When Ge (Fd-3m) is measured, the volume is 22.64 Å³/atom (298 K, diffraction). We ran GGA-PBEsol on lonsdaleite germanium and found that its volume is 23.0 Å³ per atom. When SrZn2 (Cmmm) is calculated with GGA-PBEsol, the formation energy is -0.20 eV per atom. We ran PBE+U on NiCa2O3F (P4/nmm) and found that its largest spin moment on one atom is 1.330 μB. When PdRuSi2 (P2_1) is calculated with PET-OMat-S (machine-learned potential), the lowest optical phonon at the zone centre (negative if imaginary) is 92.92 cm⁻¹. We ran RPBE on a sheet of AuAlSe2 (+1.5% biaxial strain in its plane) and found that its calculated band gap is 0.63 eV. When ZnCdMg2S4 (R-3m) is calculated with GGA-PBE, the electron effective mass is 0.28 electron masses. When RuFe7 (Im-3m) is calculated with GGA-PBEsol, the density is 8.976 g/cm³, the mean distance to the nearest neighbour is 2.454 Å, the lattice constant a is 5.667 Å and the mean distance from the Ru site to its 8 nearest neighbours is 2.454 Å. We ran GGA-PBE on Fe3PtSeTe3 (P3m1) (remark: doubtful) and found that its density of states within about 0.2 eV of the Fermi level is 0.955 states/eV per atom. When Sc2AlN3 (Immm) (+1% biaxial strain in the (001) plane, other dimensions held) is calculated with HSE, the calculated band gap is 1.63 eV. We ran GGA-PBE on ordered NiSi0.25Ge0.75 (Pm) (+3% biaxial strain in the (100) plane) and found that its density of states within about 0.2 eV of the Fermi level is 0.346 states/eV per atom and its mean in-plane stress, positive in tension is 4.059 GPa. We ran PET-OMAD-S (machine-learned potential) on Hf4CN3 (C2/m) (C2/m order with 42% unlike pairs) and found that its volume is 11.6 Å³ per atom. We ran LDA on TaGeSi (I4mm) and found that its volume is 14.8 Å³ per atom.